According to OFR2, SnAuIn (#139) has an electronic DOS in a window of about ±0.2 eV centered on the Fermi energy of 0.442 states/eV per atom.
In experiments on AlWO4 (C2/m), the volume is 9.78 Å³/atom (diffraction). According to PBEsol, AlWO<sub>4</sub> (#12) has an average volume per atom of 10 Å3/atom.
According to rev-vdW-DF2, Sn<sub>3</sub>Ta<sub>2</sub>Te<sub>10</sub> (#164) (+3% (0001) biaxial strain) has an average volume per atom of 31 Å3/atom.
According to r2SCAN+rVV10, HfWSSe<sub>2</sub>Te (#156) has an electronic DOS in a window of about ±0.4 eV centered on the Fermi energy of 0.245 states/eV per atom.
According to MACE-MPA-0 (machine-learned potential), NiRuTi<sub>2</sub>As<sub>2</sub> (#122) (remark: without LO-TO splitting) has a highest optical phonon frequency at Γ of 264 cm^-1.
At the vdW-DF level, Ga<sub>3</sub>SbSTe<sub>5</sub> (#160) shows an electronic DOS in a window of about ±0.2 eV centered on the Fermi energy of 0.294 states/eV per atom.
At the PBEsol level, Au (#225) (-0.75% (111) biaxial strain) shows an electronic DOS in a window of about ±0.2 eV centered on the Fermi energy of 0.285 states/eV per atom, an average v<sub>F</sub> of 13.40 10⁵ m/s and a mean biaxial stress (tension positive) of -1.115 GPa.
At the PBEsol level, beta1-UK<sub>2</sub>F<sub>6</sub> shows a magnetic moment of 0.2 Bohr magnetons per atom.
At the r2SCAN level, Mn2Pd3Ni (C2/m) shows an electronic DOS in a window of about ±0.2 eV centered on the Fermi energy of 0.539 states/eV per atom, a spin polarisation of the electronic states near the Fermi level of -51.76 % and a largest local magnetic moment (spin contribution) of 4.019 μ_B.
According to r2SCAN, FeMnO3 (P21/m) (at 8 GPa) has a d<sub>max</sub> from O to its first coordination shell of 2.230 Å and a ΔV/V of -5.458 %.
At the r2SCAN level, CoFe<sub>2</sub>B<sub>2</sub> (#71) (at 15 gigapascals) shows an electronic DOS in a window of about ±0.2 eV centered on the Fermi energy of 0.579 states/eV per atom, a spin polarisation of the electronic states near the Fermi level of -57.64 % and a largest local magnetic moment (spin contribution) of 2.213 μ_B.
According to r2SCAN, Cu<sub>2</sub>Ni<sub>6</sub>Ca<sub>3</sub>Ba (#160) has a heat of formation of 0.0 eV atom⁻¹.
According to PBEsol+DMFT, rutile NiO<sub>2</sub> has a largest screened d-shell local moment in the paramagnetic phase of 0.049 μ_B and a max. d-shell μ<sub>inst</sub> of 1.199 μ_B.
According to LDA, K2SrCd2Te4 (C2/m) has an electron band mass of 0.17 m_0.
According to LDA, Ni2AgCuAl6 (P3m1) has an electronic DOS in a window of about ±0.2 eV centered on the Fermi energy of 0.210 states/eV per atom.
Measurements on unstrained CrTe2 (P-3m1) find a saturation moment per atom of 0.5667 μB. According to LDA, 1T-CrTe<sub>2</sub> (in the unit cell of NbTe<sub>2</sub>) has a magnetic moment of 0.8 Bohr magnetons per atom.